DFT (PBEsol) predicts that Ni_Ge (site 1 of 3) in AlZn3La2Ge4 (C222, No. 21) (1 in 12) has an electronic DOS in a window of about ±0.4 eV centered on the Fermi energy of 0.392 states/eV per atom.
r2SCAN+rVV10 gives a free-standing 2D crystal of ordered Sn0.625Ge0.375O (Pmm2, No. 25) (1 layer) a cleaving energy of 0.55 J/m^2.
HSE06 hybrid DFT predicts that VCrCsCl6 (P312, No. 149) has a magnetization M of 0.67 μB per atom.
r2SCAN+rVV10 predicts that Ni2SrGe2 (I4/mmm, No. 139) has a formation energy per atom of -0.53 eV atom⁻¹.
SevenNet-0 (machine-learned potential) gives the (11-20) surface of Bi2PtSe (R-3m, No. 166) (4.0 Å film) a specific surface energy of 0.37 J/m^2.
EAM (force field) gives Al3Co2W3 (P-62m, No. 189) a volume of 16.0 A^3/atom.
HSE06 hybrid DFT gives the (101) surface of CuNiZr4 (P4/mcc, No. 124) (6.0 Å film) an electron work function of 3.48 eV.
HSE06 hybrid DFT gives neutral V_As (site 1 of 2) in Y8GeAs4S3 (R-3m, No. 166) (32-atom cell) an electronic DOS in a window of about ±0.4 eV centered on the Fermi energy of 0.256 states/eV per atom.
PBEsol+DMFT predicts that NiPt2CoFe4 (P4mm, No. 99) has a largest persistent d-electron local moment in the paramagnet of 2.679 Bohr magnetons and a maximum equal-time d-shell moment of 2.872 Bohr magnetons.
HSE06 hybrid DFT gives TlAuI6 (C2/m) a calculated energy gap of 2.04 eV.
DFT-LDA predicts that the (11-20) surface of AgCo2Ru (P3m1, No. 156) (5.3 Å film) has a magnetization M of 0.91 μB per atom.
TPSS gives neutral V_Sn in ordered Mg1.5Cd0.5SnO4 (C2/m, No. 12) (28-atom cell, from the pure elements) (remark: doubtful: it includes the strain energy of another functional's geometry) a formation enthalpy of 10.11 eV.
BLYP predicts that a (110)-oriented film of Zn2PdNb (about 8 Å thick (on the ordered crystal's own axes), with W for the outermost Nb) has an electronic DOS in a window of about ±0.2 eV centered on the Fermi energy of 0.524 states/eV per atom.
r2SCAN meta-GGA predicts that the (110) surface of LiGaO2 (I-42d) (9.5 Å film) has an electron affinity χ of 3.25 eV.
r2SCAN meta-GGA gives the (110) surface of Co8V (I4/mmm, No. 139) (20.9 Å film) (remark: doubtful) an electronic DOS in a window of about ±0.2 eV centered on the Fermi energy of 0.736 states/eV per atom, a spin polarisation near the Fermi level of -54.35 % and a maximum atom-resolved spin moment of 1.882 Bohr magnetons.
r2SCAN+D4 gives the (0001) surface of Cu3Si (tricopper silicide) (P63/mmc, No. 194) (4.1 Å film) a specific surface energy of 1.52 J/m^2.
PET-MAD-S 1.6 (machine-learned potential) predicts that Mg3Ca4 (R-3, No. 148) (remark: without LO-TO splitting) has a highest Γ-point phonon frequency of 201 cm-1.
DFT-LDA predicts that the (101) surface of AgTi2 (I4/mmm, No. 139) (11.3 Å film) has a calculated energy gap of 0.00 eV.
WC gives Zn3Cd3S4Te2 (Cm, No. 8) a calculated width of the largest electronic gap close to EF of 0.530 eV and a calculated highest occupied to lowest unoccupied eigenvalue gap of 0.530 eV.
r2SCAN meta-GGA predicts that Te_Se in NiSeO4 (nickel(II) selenate) (Cmcm, No. 63) (1 in 6) has a net spin magnetisation per cell of 12 Bohr magnetons and a maximum atom-resolved spin moment of 1.703 Bohr magnetons.
In experiments on MgO2 (Pa-3), the optical gap is 4.41 eV (nanostructure, UV-Vis absorption). DFT (PBEsol) gives In_Mg in pyrite-type magnesium dioxide (6.25% In) a calculated width of the largest electronic gap close to EF of 1.364 eV and a calculated highest occupied to lowest unoccupied eigenvalue gap of 1.364 eV.
SevenNet-0 (machine-learned potential) gives Ca5Bi2O2 (P4/mmm) a modulus of rigidity (Hill average) of 23.34 GPa, a polycrystalline Young's modulus (Hill) of 60.35 GPa, an elastic constant C11 of 71.13 GPa, an elastic constant C12 of 48.42 GPa, an elastic constant C13 of 29.97 GPa and an elastic constant C33 of 78.64 GPa.
DFT (PBEsol) predicts that the (100) surface of Sn3InLa3 (C2/m, No. 12) (11.4 Å film) has a specific surface energy of 0.79 J/m^2.
DFT (PBEsol) predicts that neutral V_H in PdKCsH4 (I-4m2, No. 119) (56-atom cell) has a net spin magnetisation per cell of 1 Bohr magnetons and a maximum atom-resolved spin moment of 0.158 Bohr magnetons.